DFT results

When rutile HfO2 (P42/mnm, no. 136) is calculated with GW (G0W0 from PBE), the calculated energy band gap is 5.54 eV. In experiments on HfO2 (phase not stated), the band gap is 5.6 eV. When ordered Hf0.8Ti0.2N (I4/mmm, no. 139) is calculated with PET-MAD-S 1.6 (machine-learned potential), the atomic volume is 11.3 Å3/atom. When MnFe2PtNi8 (Pmm2, no. 25) is calculated with DFT (LDA), the net magnetic moment μ is 1.15 Bohr magnetons per atom. When ordered Cd0.5Zn0.5Se (P-4m2, no. 115) is calculated with HSE06@PBE, the calculated direct band gap is 1.721 eV. When Cd0.5Zn0.5Se (alloy, F-43m) is measured, the band gap is 2.1 eV (experimental value quoted from Adachi's 2009 compilation). When ordered CuSn0.5Si0.25Ge0.25O3 (R3, no. 146) is calculated with DFT (PBE), the ρ is 6.242 g/cm^3, the nearest-neighbor distance averaged over all atoms is 1.934 Å, the unit-cell edge length a is 5.133 Å, the unit cell dimension c is 27.44 Å and the mean Cu-site bond distance (CN = 3) is 2.048 Å. We ran PW91 on SrCaPt6O8 (Pm-3) and found that its calculated energy band gap is 0.00 eV. We ran HSE06@PBE on ordered Na0.5Li0.5TaO3 (R32, no. 155) and found that its calculated energy band gap is 4.88 eV. When rock-salt CsBr (Fm-3m) (-4.5% biaxial strain in the (001) plane, other dimensions held) is calculated with MACE-MPA-0 (machine-learned potential), the softest optical mode frequency at q = 0 (negative if unstable) is 69.79 cm-1. We ran RPBE on NbPO5 (P4/nmm, no. 129) and found that its atomic volume is 13.1 Å3/atom. Experiment gives NbPO5 (P4/n) a volume of 11.97 Å³/atom (diffraction). We ran DFT (r2SCAN) on Sc3Si2N3O4 (I-4m2, no. 119) (P = 2.5 GPa) and found that its unit-cell edge length a is 3.485 Å, its unit cell dimension c is 18.53 Å, its ρ is 4.383 g/cm^3, its nearest-neighbor distance averaged over all atoms is 1.909 Å, its minimum distance from Sc to its nearest neighbors is 2.037 Å and its longest Sc–X distance (X = first-shell neighbor) is 2.692 Å. When B2 ScAg (Pm-3m) is calculated with DFT (LDA), the atomic volume is 18.6 Å3/atom. In experiments on it, the volume is 19.86 Å³/atom (diffraction). We ran SCAN on PdGe (P63/mmc) (started as NiAs type) (remark: doubtful: it includes the strain energy of another functional's geometry) and found that its ΔE relative to Pnma is 102.9 meV/atom. We ran PET-MAD-S 1.6 (machine-learned potential) on ordered In0.6Al0.2Ga0.2As (Cm, no. 8) (-0.5% [010] uniaxial strain) and found that its atomic volume is 26.0 Å3/atom. When LiMg6CrO8 (P4/mmm, no. 123) is calculated with DFT (r2SCAN), the highest spin magnetic moment among all atomic sites is 2.840 Bohr magnetons. We ran DFT (PBEsol) on MnFePt6 (Fm-3m, no. 225) and found that its ρ is 18.36 g/cm^3, its nearest-neighbor distance averaged over all atoms is 2.736 Å, its unit-cell edge length a is 7.739 Å and its mean Pt-site bond distance (CN = 12) is 2.736 Å. We ran HSE06@PBE on ordered In0.5Ga0.5P (P3m1, no. 156) (-1% [1-100] uniaxial strain) and found that its calculated direct band gap is 1.275 eV. In experiments on unstrained In0.5Ga0.5P (alloy, F-43m), the band gap is 1.9 eV (298 K, direct, random alloy (disordered Ga/In)). When Si2N2O (Cmc21) (-4.5% biaxial strain in the (001) plane) is calculated with DFT (PBEsol), the energy relative to the unstrained structure is 42.95 meV/atom and the ⟨σ∥⟩ (tension positive) is -12.11 GPa. When ZnGaS2Cl (P2/m, no. 10) (P = 3 GPa) is calculated with DFT (PBE), the unit-cell edge length a is 3.931 Å, the b-axis lattice constant is 3.480 Å, the unit cell dimension c is 7.372 Å, the ρ is 3.934 g/cm^3, the nearest-neighbor distance averaged over all atoms is 2.382 Å and the minimum distance from Cl to its nearest neighbors is 2.625 Å. When YGaO3 (R-3c, no. 167) is calculated with DFT (PBE), the me* is 0.49 mₑ. We ran DFT (LDA) on Heusler Ni2MnSn (Fm-3m, no. 225) and found that its net magnetic moment μ is 0.96 Bohr magnetons per atom. Experiment gives Ni2MnSn (Fm-3m) a saturation moment per atom of 1.01 μB (Heusler, 10 K). When ordered In0.25Ga0.25Al0.5N (P-6m2, no. 187) (P = 6 GPa) is calculated with r2SCAN+D3(BJ)-ATM+SOC, the me* is 0.21 mₑ. When ordered ZnSe0.5Te0.5 (P3m1, no. 156) is calculated with PBEsol+D3, the bulk modulus B0 is 58 GPa. We ran DFT (LDA) on PbZrO3 (Pm-3m, no. 221) (remark: doubtful) and found that its nearest-neighbor distance averaged over all atoms is 2.224 Å. We ran GLLB-SC on Cd2ZnCl6 (C2/m, no. 12) (remark: doubtful) and found that its orientationally averaged effective hole mass (harmonic average) is 1.998 mₑ. When FeSi-type RuSi (P213, no. 198) ((110)-plane biaxial strain: -0.75%) is calculated with RPBE, the energy relative to the unstrained structure is 1.903 meV/atom and the ⟨σ∥⟩ (tension positive) is -3.025 GPa. When ordered LiGa0.5Al0.5O2 (C2/m, no. 12) ((001)-plane biaxial strain: +1%) is calculated with DFT (PBE), the atomic volume is 8.9 Å3/atom. When wurtzite AlSb ((0001)-plane biaxial strain: -1.2%) is calculated with DFT (PBE), the unit-cell edge length a is 4.342 Å, the unit cell dimension c is 7.271 Å, the ρ is 4.161 g/cm^3, the nearest-neighbor distance averaged over all atoms is 2.675 Å, the minimum distance from Sb to its nearest neighbors is 2.675 Å and the longest Sb–X distance (X = first-shell neighbor) is 2.702 Å. When unstrained AlSb (cubic, F-43m) is measured, the density is 4.26 g/cm³ (298 K). When ordered PbZr0.5Ti0.5O3 (P4mm, no. 99) (-2% [001] uniaxial strain) is calculated with DFT (PBE), the softest optical mode frequency at q = 0 (negative if unstable) is 42.39 cm-1, the mean electronic dielectric constant ε∞ is 6.288, the static refractive index n(0) averaged over directions is 2.507 and the birefringence n∥ − n⊥ relative to the optic axis is -0.086. Experimentally, PbZr0.5Ti0.5O3 (alloy, P4mm) has a refractive index of 2.54 (film, ellipsometry at 633 nm). Experimentally, PbZr0.5Ti0.5O3 (perovskite, P4mm) has an electronic permittivity of 5.64 (film, spectroscopic ellipsometry). When Y4Sb2Te3 (P-43m, no. 215) (P = 8 GPa) is calculated with DFT (PBE), the atomic volume is 33.8 Å3/atom. When ordered Hf0.5Zr0.5N (P4/mmm, no. 123) is calculated with vdW-DF, the calculated energy band gap is 0.00 eV. We ran DFT (PBE) on Pb4SnSe5 (I4/mmm, no. 139) ((001)-plane biaxial strain: -2%) and found that its εzz (z normal to the (001) plane) is 0.398 %. When LaGa5Al2O12 (R3, no. 146) is calculated with vdW-DF, the me* is 0.30 mₑ.